Simulation summary

With r2SCAN, we obtain for Cu2Hg2S3 in C2 a density of 6.76 g/cc, an energy above the lowest-energy combination of other phases of 45 meV per atom and an E_coh per atom of 2.71 eV atom⁻¹.

Calculations on Al(IO3)3 in #173 with r2SCAN yield an electronic contribution to the dielectric constant from r2SCAN of 3.77.

With r2SCAN, we obtain for YFe2H5 in #129 a net spin moment of 0.5 μB/atom.

With PBE, we obtain for OsBe2 in #189 an average volume per atom of 11 Å³/atom.

Calculations on BaTa2O6 in #225 with HSE06 yield a calculated lowest direct bandgap of 3.43 eV. When BaTa2O6 (tetragonal, P4/mbm) is measured, the band gap is 3.8 eV.

Calculations on Lu2O2Se in P-3m1 with HSE06 yield an average volume per atom of 16 Å³/atom.

With r2SCAN, we obtain for orthorhombic CrVO4 in Cmcm a B_0 of 109 GPa. In the lab, it shows a bulk modulus of 63 GPa (orthorhombic CrVO4-type (phase III), 300 K, high-pressure powder XRD).

With PBE, we obtain for Y3Pt4Ga4 in #71 a shear modulus G of 27.5 GPa and a Young's modulus of 77 GPa.

Calculations on ordered LuGa0.5Al0.5O3 in #14 with HSE06 yield a calculated electronic band gap of 6.7 eV.

Calculations on Sc3Hf3FeGa2 in #189 with PBE yield a ΔE_f of -0.4 eV atom⁻¹.

Calculations on KSn2IrS6 in #12 with r2SCAN yield a net spin moment of 0.0 μB/atom.

With r²SCAN+rVV10, we obtain for LuBiO2Cl2 in #51 a net spin moment of 0.0 μB/atom.